DFT results

We ran revPBE+D3(BJ) on hcp lanthanum metal ((0001) plane strained biaxially by -0.8%) and found that its volume is 36.1 Å³ per atom. As measured, unstrained La (Fm-3m) has a volume of 37.03 Å³/atom (diffraction).

We ran PBEsol on rhombohedral bismuth iron oxide (BiFeO<sub>3</sub>) (R3c) (remark: not the ground state) and found that its volume is 11.5 Å³ per atom. Experimentally, it has a volume of 12.48 Å³/atom (diffraction).

When monoclinic Ga<sub>3</sub>NPAs (Cm) ((001) plane strained biaxially by +1%) is calculated with PBEsol, the volume is 17.7 Å³ per atom.

When SnPt3S4 (Pmmm) is calculated with PBE, the volume is 21.3 Å³ per atom.